DFT results

PBE+D3 predicts that weissbergite (TlSbS2) (space group P-1) has a volume of 26.3 Å³/atom. As measured, TlSbS2 (P-1) has a volume of 26.66 Å³/atom (diffraction).